{"compound": "CuAlSiSe₄", "space_group": "I4̄, tetragonal", "system": "+3% biaxial strain in the (001) plane", "method": "GGA-PBE", "lattice constant a [Å]": 5.686, "lattice constant c [Å]": 10.40, "density [g/cm³]": 4.292, "mean distance to the nearest neighbour [Å]": 2.370, "shortest distance from Se to its first shell of neighbours [Å]": 2.332, "longest distance from Se to its first shell of neighbours [Å]": 2.496, "lab value": "unstrained CuAlSiSe4 (tetragonal): density 4.23 g/cm³"}
{"compound": "ordered Sn₀.₂₅Si₀.₇₅O₂", "space_group": "C2/m, monoclinic", "system": "+1% uniaxial strain along [010]", "method": "GGA-PBE", "lattice constant a [Å]": 8.641, "lattice constant b [Å]": 5.763, "lattice constant c [Å]": 4.386, "density [g/cm³]": 5.034, "mean distance to the nearest neighbour [Å]": 1.826, "shortest distance from Sn to its first shell of neighbours [Å]": 2.026}
{"compound": "CaCo₂SnO₆", "space_group": "R32, rhombohedral", "system": "at 9 GPa", "method": "GGA-PBEsol", "lattice constant a [Å]": 5.214, "lattice constant c [Å]": 11.97, "density [g/cm³]": 6.588, "mean distance to the nearest neighbour [Å]": 1.917, "shortest distance from Sn to its first shell of neighbours [Å]": 2.054, "longest distance from Sn to its first shell of neighbours [Å]": 2.054}
{"compound": "HfSiO₄", "space_group": "Fmmm, orthorhombic", "system": "-0.8% uniaxial strain along [010]", "method": "r²SCAN", "lattice constant a [Å]": 5.562, "lattice constant b [Å]": 13.37, "lattice constant c [Å]": 15.04, "density [g/cm³]": 3.212, "mean distance to the nearest neighbour [Å]": 1.716, "shortest distance from Hf to its first shell of neighbours [Å]": 1.905, "lab value": "unstrained HfSiO4 (phase not stated): density 6.97 g/cm³"}
{"compound": "Sc₂Ge₂Te₅", "space_group": "P3̄m1, trigonal", "system": "+1.2% biaxial strain in the (0001) plane", "method": "rev-vdW-DF2", "lattice constant a [Å]": 4.219, "lattice constant c [Å]": 16.92, "density [g/cm³]": 5.560, "mean distance to the nearest neighbour [Å]": 2.928, "shortest distance from Sc to its first shell of neighbours [Å]": 2.852, "longest distance from Sc to its first shell of neighbours [Å]": 3.078}
{"compound": "TaW₃Mo₂", "space_group": "Cm, monoclinic", "system": "-1% uniaxial strain along [010]", "method": "r²SCAN", "lattice constant a [Å]": 9.578, "lattice constant b [Å]": 4.468, "lattice constant c [Å]": 5.525, "density [g/cm³]": 15.89, "mean distance to the nearest neighbour [Å]": 2.737, "shortest distance from Mo to its first shell of neighbours [Å]": 2.739}
{"compound": "Nb₅V₂Ni₆", "space_group": "R3̄m, rhombohedral", "method": "GGA-PBE", "lattice constant a [Å]": 4.875, "lattice constant c [Å]": 26.44}
{"compound": "AgCdCoF₆", "space_group": "P3̄1c, trigonal", "method": "PBE+U", "lattice constant a [Å]": 5.603, "lattice constant c [Å]": 9.435}
{"compound": "Mo2S3Se", "space_group": "Pmn21", "system": "-3% biaxial strain in the (010) plane", "method": "PBE+D3(BJ)", "lattice constant a [Å]": 3.084, "lattice constant b [Å]": 12.43, "lattice constant c [Å]": 5.335, "density [g/cm³]": 5.962, "mean distance to the nearest neighbour [Å]": 2.401, "shortest distance from Mo to its first shell of neighbours [Å]": 2.374}
{"compound": "Ge2As2Te5", "space_group": "P-3m1", "method": "rev-vdW-DF2", "lattice constant a [Å]": 4.153, "lattice constant c [Å]": 16.64, "density [g/cm³]": 6.234, "mean distance to the nearest neighbour [Å]": 2.916, "shortest distance from Te to its first shell of neighbours [Å]": 2.860, "longest distance from Te to its first shell of neighbours [Å]": 3.032, "lab value": "a = 4.084, c = 17.01 Å (trigonal), density 6.3 g/cm³ (trigonal, X-ray density)"}
{"compound": "MoCo", "space_group": "R3̄m, rhombohedral", "system": "+0.75% biaxial strain in the (0001) plane", "method": "GGA-PBE", "lattice constant a [Å]": 2.694, "lattice constant c [Å]": 12.93, "density [g/cm³]": 9.496, "mean distance to the nearest neighbour [Å]": 2.658, "shortest distance from Mo to its first shell of neighbours [Å]": 2.658, "longest distance from Mo to its first shell of neighbours [Å]": 2.694}
{"compound": "ordered Mg₀.₅Zn₀.₅", "space_group": "P6̄m2, hexagonal", "system": "+0.75% biaxial strain in the (0001) plane", "method": "DFT-LDA", "lattice constant a [Å]": 3.020, "lattice constant c [Å]": 4.356, "density [g/cm³]": 4.328, "mean distance to the nearest neighbour [Å]": 2.790, "shortest distance from Zn to its first shell of neighbours [Å]": 2.790, "longest distance from Zn to its first shell of neighbours [Å]": 3.020}
{"compound": "CoNiSi₂", "space_group": "Pmm2, orthorhombic", "system": "-0.5% uniaxial strain along [001]", "method": "GGA-PBEsol", "lattice constant a [Å]": 2.870, "lattice constant b [Å]": 3.295, "lattice constant c [Å]": 4.682, "density [g/cm³]": 6.517, "mean distance to the nearest neighbour [Å]": 2.333, "shortest distance from Co to its first shell of neighbours [Å]": 2.326}
{"compound": "AgCuIn", "space_group": "R3m, rhombohedral", "method": "GGA-PBE", "lattice constant a [Å]": 3.092, "lattice constant c [Å]": 19.77, "density [g/cm³]": 8.713, "mean distance to the nearest neighbour [Å]": 2.728}
{"compound": "zinc-blende Si₀.₅Sn₀.₅", "system": "+1% uniaxial strain along [111]", "method": "GGA-PBE", "lattice constant a [Å]": 6.082, "density [g/cm³]": 4.335, "mean distance to the nearest neighbour [Å]": 2.630, "shortest distance from Si to its first shell of neighbours [Å]": 2.630, "longest distance from Si to its first shell of neighbours [Å]": 2.643, "mean transverse strain [%]": -0.170}
{"compound": "Li₂BiNbO₆", "space_group": "P4/m, tetragonal", "system": "at 8 GPa", "method": "r²SCAN", "lattice constant a [Å]": 5.377, "lattice constant c [Å]": 3.955, "density [g/cm³]": 5.981, "mean distance to the nearest neighbour [Å]": 2.041, "shortest distance from Li to its first shell of neighbours [Å]": 2.352, "longest distance from Li to its first shell of neighbours [Å]": 2.352}
{"compound": "Pb2SnTiO6", "space_group": "I4mm", "method": "GGA-PBEsol", "lattice constant a [Å]": 5.657, "lattice constant c [Å]": 8.084, "density [g/cm³]": 8.690, "mean distance to the nearest neighbour [Å]": 2.076}
{"compound": "Zr₂InS₃", "space_group": "P3̄m1, trigonal", "method": "GGA-PBE", "lattice constant a [Å]": 3.673, "lattice constant c [Å]": 11.33, "density [g/cm³]": 4.936, "mean distance to the nearest neighbour [Å]": 2.725, "shortest distance from In to its first shell of neighbours [Å]": 3.428, "longest distance from In to its first shell of neighbours [Å]": 3.673}
{"compound": "ordered In₁.₅Ga₁.₅N₂As", "space_group": "P3m1, trigonal", "method": "GGA-PBEsol", "lattice constant a [Å]": 3.562, "lattice constant c [Å]": 18.42, "density [g/cm³]": 6.234, "mean distance to the nearest neighbour [Å]": 2.154, "shortest distance from In to its first shell of neighbours [Å]": 2.126, "longest distance from In to its first shell of neighbours [Å]": 2.195}
{"compound": "shandite-type Rh₃Pb₂Se₂", "system": "at 2 GPa", "method": "GGA-PBEsol", "lattice constant a [Å]": 5.686, "lattice constant c [Å]": 14.30, "density [g/cm³]": 10.96, "mean distance to the nearest neighbour [Å]": 2.541, "shortest distance from Rh to its first shell of neighbours [Å]": 2.410, "longest distance from Rh to its first shell of neighbours [Å]": 2.410, "lab value": "Rh3Pb2Se2 (R-3m) at ambient pressure: a = 5.721 Å (293 K, X-ray diffraction), density 10.63 g/cm³ (directly measured, not X-ray)"}
{"compound": "Li₂TiSiO₅", "space_group": "P4/nmm, tetragonal", "method": "GGA-PBEsol", "lattice constant a [Å]": 6.434, "lattice constant c [Å]": 4.388, "density [g/cm³]": 3.105, "mean distance to the nearest neighbour [Å]": 1.745, "shortest distance from Si to its first shell of neighbours [Å]": 1.638, "longest distance from Si to its first shell of neighbours [Å]": 1.638, "lab value": "a = 6.438, c = 4.4 Å (X-ray powder diffraction)"}
{"compound": "Zr₄Ti₃N₇", "space_group": "C2/m, monoclinic", "method": "GGA-PBEsol", "lattice constant a [Å]": 13.66, "lattice constant b [Å]": 3.116, "lattice constant c [Å]": 7.650, "density [g/cm³]": 6.673, "mean distance to the nearest neighbour [Å]": 2.165, "β of the conventional cell [°]": 112.1}
{"compound": "CdZn₃SO₃", "space_group": "Pm, monoclinic", "system": "+0.75% biaxial strain in the (001) plane", "method": "GGA-PBEsol", "lattice constant a [Å]": 5.514, "lattice constant b [Å]": 3.490, "lattice constant c [Å]": 6.175, "density [g/cm³]": 5.434, "mean distance to the nearest neighbour [Å]": 2.029, "shortest distance from Cd to its first shell of neighbours [Å]": 2.173}
{"compound": "BiSbSe3", "system": "sheet", "method": "GGA-PBE", "lattice constant a [Å]": 4.125, "mean distance to the nearest neighbour [Å]": 2.883, "height between the outermost atoms [Å]": 6.973}